[r2SCAN+rVV10] Ag2 Au1 Bi2 K3 [#12]: average volume per atom = 31 Å^3/atom
[r2SCAN] Ga5 Hf1 Rh1 [#123]: average volume per atom = 17 Å^3/atom
[PBE] Zr2FeNiGa2 [Pmn21]: average volume per atom = 16 Å^3/atom
[r2SCAN] C1 S1 Zr2 [#166]: average volume per atom = 16 Å^3/atom; vs measured: C1 S1 Zr2 (P63/mmc): volume = 15.12 Å³/atom (diffraction)
[r2SCAN] PtAuPb [Cmcm]: average volume per atom = 21 Å^3/atom
[r2SCAN] Sc2MgGe2 [P4/mbm]: average volume per atom = 19 Å^3/atom
[vdW-DF3-opt2] Br3 Er1 [#148]: average volume per atom = 33 Å^3/atom
[r2SCAN+rVV10] K2 Mo5 O15 [#11]: average volume per atom = 14 Å^3/atom
[r2SCAN] As1 La1 O1 Rh1 [#129]: average volume per atom = 18 Å^3/atom
[r2SCAN0] Be3 F9 K1 Mg1 [#146]: average volume per atom = 14 Å^3/atom
[PBE] NdRu2SiC [Cmcm]: average volume per atom = 16 Å^3/atom
[r2SCAN] PbMnF6 [R-3m]: average volume per atom = 13 Å^3/atom
[r2SCAN+U+rVV10] orthorhombic YMnO3: average volume per atom = 11 Å^3/atom; vs measured: YMnO3 (P63cm): volume = 12.41 Å³/atom (293 K, diffraction)
[r2SCAN] Ag3 F12 K5 [#2]: average volume per atom = 17 Å^3/atom
[r2SCAN+rVV10] F2 Hf3 O6 Sr1 [#13]: average volume per atom = 14 Å^3/atom
[r2SCAN] AuCdGa [P-62m]: average volume per atom = 19 Å^3/atom
[vdW-DF-cx] Cu1 Li2 Se4 Ta1 [#23]: average volume per atom = 23 Å^3/atom
[r2SCAN+D3] MgGa2Se4 [I-4]: average volume per atom = 25 Å^3/atom
[r2SCAN] N1 P1 Ta1 V2 [#63]: average volume per atom = 12 Å^3/atom
[r2SCAN] Hf1 N2 Zn1 [#156]: average volume per atom = 12 Å^3/atom
[r2SCAN+rVV10] As4 Ga2 Sr3 [#15]: average volume per atom = 27 Å^3/atom
[r2SCAN] Na4FeBi4As [I4/mmm]: average volume per atom = 27 Å^3/atom
[r2SCAN+U] Ga2Cr3O8 [P1]: average volume per atom = 10 Å^3/atom
[PBE] Ca1 Pd1 Sn1 [#189]: average volume per atom = 23 Å^3/atom
[r2SCAN] Mg1 Nb1 O3 [#2]: average volume per atom = 11 Å^3/atom
[r2SCAN+rVV10] Ag1 At2 Cs1 [#63]: average volume per atom = 43 Å^3/atom
[r2SCAN] Pt1 U1 [#63], spin polarization neglected: average volume per atom = 21 Å^3/atom; vs measured: Pt1 U1 (Cmcm): volume = 21.93 Å³/atom (diffraction)
[r2SCAN] Ce2 Co1 Ge6 [#38]: average volume per atom = 20 Å^3/atom
[HSEsol] Na1 Nb1 S2 [#194]: average volume per atom = 17 Å^3/atom; vs measured: volume = 17.81 Å³/atom (diffraction)
[r2SCAN+D4] Ag2 P1 S3 [#12]: average volume per atom = 21 Å^3/atom; vs measured: Ag2 P1 S3 (P212121): volume = 20.21 Å³/atom (diffraction)
[r2SCAN+D4] Cl2 H2 P1 [#160]: average volume per atom = 21 Å^3/atom
[r2SCAN] B2 N9 U9 [#65], spin polarization neglected: average volume per atom = 13 Å^3/atom